Computed values

With DFT (PBEsol), we obtain for Fe13Ga3 [Amm2] a volume per atom of 11.4 A^3/atom.
In experiments on C20H16Br2 (P-1), the volume is 10.60 Å³/atom (133 K, diffraction). With r2SCAN+D3(BJ), we obtain for C20H16Br2 [P-1] (remark: doubtful: the cell isn't fully relaxed) a volume per atom of 10.3 A^3/atom.
Calculations on PbSnTeSe [Pmm2] (-0.5% uniaxial strain along [100]) with PET-OMAD-S (machine-learned potential) yield a volume per atom of 30.2 A^3/atom.
With DFT (r2SCAN), we obtain for Ba2UMnS6 [Fm-3m] a volume per atom of 25.0 A^3/atom.